Simulation summary

rVV10 run on trigonal InHgB2C2 (space group P-3m1) finished: cell volume per atom = 13 Å^3/atom
PBE+D3(BJ) run on hexagonal Hg6PSb (space group P-6m2) finished: cell volume per atom = 23 Å^3/atom
PBEsol run on tetragonal strontium tungsten oxide, at a pressure of 7.5 GPa finished: cell volume per atom = 13 Å^3/atom
r2SCAN run on LaLuAl2O6 (space group P4/mmm), at 10 GPa finished: cell volume per atom = 10 Å^3/atom
SevenNet-0 (machine-learned potential) run on hexagonal NaNbO2 (space group P63/mmc) finished: cell volume per atom = 11 Å^3/atom; vs experimental value: volume = 11.01 Å³/atom (diffraction)
rVV10 run on orthorhombic tungsten(IV) telluride (space group Pnma) finished: cell volume per atom = 27 Å^3/atom
PBEsol run on TaNbRu2 (space group P4mm), +1.5% biaxial strain in the (110) plane finished: cell volume per atom = 16 Å^3/atom
PBE run on zinc-blende ZnS (space group F-43m), biaxially strained by -1% in the (111) plane finished: cell volume per atom = 20 Å^3/atom; vs experimental value: unstrained ZnS (F-43m): volume = 20.51 Å³/atom (diffraction)
SevenNet-0 (machine-learned potential) run on rhombohedral PbB2GeO6 (space group R-3), biaxially strained by +3% in the (0001) plane finished: cell volume per atom = 12 Å^3/atom
PBE run on KIr4O8 (space group I4/m), +2% uniaxial strain along [001] finished: cell volume per atom = 13 Å^3/atom; vs experimental value: unstrained KIr4O8 (I4/m): volume = 12.23 Å³/atom (110 K, diffraction)
PBEsol run on hexagonal V3AlC2 (space group P63/mmc) finished: cell volume per atom = 11 Å^3/atom
PBE run on TiPt3Si4 (space group Pm), at 6 GPa finished: cell volume per atom = 15 Å^3/atom